Computed values

α-Pt2Si, biaxially strained by +1% in the (001) plane, cell otherwise fixed; GGA-PBE; computed band gap: 0.00 eV
AlIn2As2Sb [Imm2, no. 44], in the unit cell of In2AlP2Sb; r²SCAN; computed band gap: 0.77 eV
KAlNb2O6 [I-42m]; GGA-PBEsol; computed band gap: 0.00 eV
Mo2W5N7 [P-6m2, no. 187], strained +1.5% in shear between [0001] and [11-20]; r2SCAN+rVV10; computed band gap: 0.00 eV
SnNaP [P63mc, no. 186], biaxially strained by +3% in the (10-10) plane, cell otherwise fixed; GGA-PBE; computed band gap: 0.49 eV; vs measured: unstrained SnNaP (P63mc): band gap = 0.95 eV (powder, diffuse reflectance)
Ti2HfN3 [P-3m1, no. 164], (11-20)-plane biaxial strain: +0.8%; optB88-vdW; computed band gap: 0.00 eV
PtAl2 [Fm-3m, no. 225], in the unit cell of Al2Cu; vdW-DF-cx; computed band gap: 0.00 eV; vs measured: unstrained PtAl2 (Fm-3m): band gap = 0 eV (a metal, no gap)
TiSnPbSrO6 [I-4, no. 82], (100)-plane biaxial strain: +0.75%; DFT-LDA; computed band gap: 2.78 eV
defect chalcopyrite Ga2ZnSe4, (001)-plane biaxial strain: +2%; GGA-PBE; computed band gap: 1.55 eV; vs measured: unstrained Ga2ZnSe4 (defect chalcopyrite, I-4): band gap = 2.2 eV (298 K, approximate)
Li2SbNbS6 [R3, no. 146]; GGA-PBEsol; computed band gap: 0.15 eV
ordered CdS0.5Se0.5 [P-6m2, no. 187]; PBEsol+D3(BJ); computed band gap: 0.29 eV
MoZr3Si4 [Pm, no. 6]; GGA-PBE; computed band gap: 0.00 eV